Compound & Symmetry & Case & Functional & Result & experimental value \\
\hline
Ca2H3Br & P-3m1 & - & BLYP & volume 16.0 A^3/atom & - \\
Au4ScHfMg2Sr2 & C222 & on the lattice of Sr2Mg2HfScPt4 & GGA-PBEsol & DOS near EF (about ±0.2 eV) 0.942 states/eV per atom & - \\
ordered SrZn0.5Cd0.5OSe & Cm & - & BEEF-vdW & orientationally averaged effective hole mass (harmonic average) 0.441 m₀ & - \\
barium scandium gold oxide (Ba2ScAuO6) & Fm-3m & - & HSE & bulk modulus K 153 GPa & - \\
L10 PtNi & - & - & GGA-PBEsol & net spin moment 0.52 μ_B/atom & PtNi (disordered, Fm-3m): saturation moment per atom 0.25 μB (disordered, vibrating sample magnetometer) \\
foordite Nb2SnO6 & - & -1.2% uniaxial strain along [100] & SevenNet-0 (machine-learned potential) & volume 13.6 A^3/atom & unstrained Nb2SnO6 (C2/c): volume 12.87 Å³/atom (diffraction) \\
Ta4CN3 & Pm & - & MACE-MPA-0 (machine-learned potential) & lowest optical phonon frequency at Γ (imaginary shown as negative) 80.50 1/cm & - \\
Ti2HfC3 & Immm & - & PET-OMat-S (machine-learned potential) & volume 11.0 A^3/atom & - \\